DFT results

| compound | symmetry | system | method | remark | result | experiment |
|---|---|---|---|---|---|---|
| orthorhombic Nb2CN | Imma | - | DFT-PBEsol | - | average volume per atom 10.8 Å³ per atom | - |
| orthorhombic VTaO4 | Cmmm | - | DFT-PBE | - | average volume per atom 11.3 Å³ per atom | - |
| monoclinic Pb6OTe5 | C2/m | under biaxial strain of -1.2% in the (001) plane | DFT-PBE | - | energy difference ΔE with respect to the unstrained lattice 1.348 meV per atom; mean in-plane stress (negative in compression) -0.557 GPa | - |
| tetragonal HfWO5 | I4mm | 20 GPa | DFT-PBEsol | - | average volume per atom 13.7 Å³ per atom | - |
| monoclinic LuScSi2O7 | C2 | under biaxial strain of -1.5% in the (001) plane | DFT-PBEsol | - | largest Si–ligand distance in the first coordination shell 1.641 Å; lattice strain Δd/d_0 of the (001) planes 1.581 % | - |
| BaZrFe4P4 | C2/m | +1.6% biaxial strain in the (100) plane | DFT-PBE | - | largest Zr–ligand distance in the first coordination shell 3.111 Å; lattice strain Δd/d_0 of the (100) planes -2.297 % | - |
| monoclinic Al2ScInN4 | P2/m | +2.4% strain applied along the [001] axis | DFT-r2SCAN | - | lattice constant a 5.285 Å; lattice parameter b 3.039 Å; lattice constant c 5.461 Å; crystal density 5.448 g/cm3; average nearest-neighbor distance 2.121 Å; shortest Al–X distance (X in the first shell) 2.058 Å | - |
| rhombohedral ZrSi4C5 | R3m | - | DFT-PBEsol | doubtful: it includes the strain energy of another functional's geometry | E_form -0.09 eV/atom | - |
| PdNi3GeSi3 | Pm | - | MS2 | - | computed band gap E_g 0.00 eV | - |
| hexagonal AlBNAs | P-6m2 | 4.5 GPa | PET-OMAD-S+D3(BJ) (machine-learned potential) | - | average volume per atom 13.1 Å³ per atom | - |
| WMoN2 | P3m1 | - | PET-OMat-S (machine-learned potential) | - | G_H 64.60 GPa; aggregate Young's modulus Y (VRH) 180.0 GPa; elastic stiffness constant C11 342.5 GPa; elastic stiffness constant C12 228.5 GPa; elastic stiffness constant C13 205.6 GPa; elastic stiffness constant C33 624.0 GPa | - |
| trigonal MgMnTe2 | P-3m1 | - | DFT (LDA) | not the ground state | E_form -0.35 eV/atom | - |
| 4H-ZnS | P63mc | - | r2SCAN+D4 | without LO-TO splitting | highest phonon wavenumber at q = 0 (without LO–TO splitting) 345 cm^-1 | ZnS (F-43m): highest zone-centre phonon 278 cm⁻¹ (at 16 K, by Raman scattering) |
| ReMoS2Te2 | P3m1 | +2% biaxial strain in the (0001) plane | optB88-vdW | - | density of states within about 0.2 eV of the Fermi energy 0.654 states/eV per atom; energy difference ΔE with respect to the unstrained lattice 5.712 meV per atom; mean in-plane stress (negative in compression) 1.915 GPa | - |
| Cs2PbCdCl6 | P4/mmm | -0.5% biaxial strain in the (001) plane | HSE06@PBE | - | computed band gap E_g 1.84 eV | - |
| SrTiO3 | Amm2 | - | WC | doubtful: it includes the strain energy of another functional's geometry | energy difference ΔE with respect to the R3m phase -1.40 meV per atom | - |